Computed values

We ran HSE06 on Sc2Ti2O7 [C2/m] and found that its theoretical minimum direct band gap is 3.81 eV.

When Cs2SiS3 [C2/m] is calculated with HSE06, the theoretical minimum direct band gap is 4.10 eV.

When YTiNbO6 [P21/c] is calculated with HSE06, the theoretical minimum direct band gap is 4.95 eV.

We ran HSE06 on AgCdGaTe3 [C222] and found that its theoretical minimum direct band gap is 1.00 eV and its bandgap calculated with spin–orbit coupling (SOC) is 0.75 eV.

When Ruddlesden-Popper Sr2TiO4 [I4/mmm] is calculated with HSE06, the theoretical minimum direct band gap is 3.72 eV.

When clinopyroxene CaZnGe2O6 is calculated with HSE06, the theoretical minimum direct band gap is 4.65 eV.

We ran HSE06 on AgHg2InTe4 [I-4] and found that its theoretical minimum direct band gap is 0.45 eV and its bandgap calculated with spin–orbit coupling (SOC) is 0.17 eV.

We ran HSE06 on AgCNO [Cmcm] and found that its theoretical minimum direct band gap is 3.46 eV and its bandgap calculated with spin–orbit coupling (SOC) is 3.18 eV. When it is measured, the optical gap is 4.0 eV (optical).

When Ag2CdGeS4 [Pc] is calculated with r²SCAN, the theoretical minimum direct band gap is 1.34 eV. Measurements on Ag2CdGeS4 (Pna21) find a band gap of 2.32 eV (UV/vis/NIR diffuse reflectance).

We ran HSE06 on Tl4SnTe3 [I4/mcm] and found that its theoretical minimum direct band gap is 0.22 eV and its bandgap calculated with spin–orbit coupling (SOC) is 0.06 eV.

When chalcopyrite CdSnAs2 [I-42d] is calculated with HSE06, the theoretical minimum direct band gap is 0.27 eV and the bandgap calculated with spin–orbit coupling (SOC) is 0.18 eV. In the lab, CdSnAs2 (I-42d) shows a band gap of 0.26 eV (chalcopyrite, 0 K) and a band gap of 0.26 eV.

When MgNb2O6 [P42/mnm] is calculated with HSE06, the theoretical minimum direct band gap is 3.62 eV and the bandgap calculated with spin–orbit coupling (SOC) is 3.58 eV. In experiments on MgNb2O6 (Pbcn), the optical gap is 4.2 eV (single crystal, 15 K, optical absorption edge).

When KLaSiS4 [P21] is calculated with HSE06, the theoretical minimum direct band gap is 3.82 eV.

When Ga2SiTe [I-42d] is calculated with HSE06, the theoretical minimum direct band gap is 1.55 eV and the bandgap calculated with spin–orbit coupling (SOC) is 1.26 eV.

When BaGaAlSe4 [P4/nbm] is calculated with r2SCAN+rVV10, the theoretical minimum direct band gap is 2.70 eV.

When NaNb3O8 [Pmmn] is calculated with HSE06, the theoretical minimum direct band gap is 4.30 eV.

When AlSiO3 [P-31m] is calculated with HSE06, the theoretical minimum direct band gap is 7.20 eV.

When CsLiCl2 [P4/nmm] is calculated with r²SCAN, the theoretical minimum direct band gap is 6.10 eV.

When CsGaSe3 [P21/c] is calculated with HSE06, the theoretical minimum direct band gap is 2.80 eV. Experimentally, it has a band gap of 2.17 eV (monoclinic, one-dimensional chains with diselenide units, powder, UV/vis diffuse reflectance).

When BiScO4 [P2/c] is calculated with HSE06, the theoretical minimum direct band gap is 2.63 eV and the bandgap calculated with spin–orbit coupling (SOC) is 2.64 eV.

When Zn3Al2S6 [R3] is calculated with r²SCAN, the theoretical minimum direct band gap is 3.16 eV.

When AgCuHgGeTe4 [I-4] is calculated with HSE06+D3, the theoretical minimum direct band gap is 0.41 eV, the bandgap calculated with spin–orbit coupling (SOC) is 0.16 eV, the crystallographic density Dx is 6.86 g/cm^3 and the E_compound − E_competing phases is 17 meV atom⁻¹.

When Cu2BeGeS4 [I-4] is calculated with r2SCANh, the theoretical minimum direct band gap is 2.24 eV, the bandgap calculated with spin–orbit coupling (SOC) is 2.09 eV, the crystallographic density Dx is 4.09 g/cm^3 and the E_compound − E_competing phases is -12 meV atom⁻¹.

We ran HSE06 on Cu8GeS6 [Pmn21] and found that its theoretical minimum direct band gap is 1.87 eV.

We ran HSE06 on BaPbOTe [Pnma] and found that its theoretical minimum direct band gap is 1.99 eV.

We ran HSE06 on KGeON [Pca21] and found that its theoretical minimum direct band gap is 4.44 eV.

When Ba2Cu2HfS5 [C2/m] is calculated with HSE06, the theoretical minimum direct band gap is 1.43 eV, the bandgap calculated with spin–orbit coupling (SOC) is 1.14 eV, the crystallographic density Dx is 5.48 g/cm^3 and the E_compound − E_competing phases is -25 meV atom⁻¹.

When MgPdF6 [R-3] is calculated with PBE0, the theoretical minimum direct band gap is 5.06 eV, the crystallographic density Dx is 4.02 g/cm^3 and the E_compound − E_competing phases is -82 meV atom⁻¹. Experimentally, it has a density of 4.21 g/cm³ (LiSbF6 type, X-ray).

We ran HSE06 on PrPO4 [I41/amd] (remark: 4f levels left out) and found that its theoretical minimum direct band gap is 7.29 eV and its bandgap calculated with spin–orbit coupling (SOC) is 7.20 eV.

When rock-salt LaP [Fm-3m] is calculated with HSE06, the theoretical minimum direct band gap is 0.49 eV.

We ran HSE06 on Li2HgSiSe4 [I-42m] and found that its theoretical minimum direct band gap is 2.33 eV.

When CaAs2O6 [P-31m] is calculated with HSE06, the theoretical minimum direct band gap is 6.01 eV.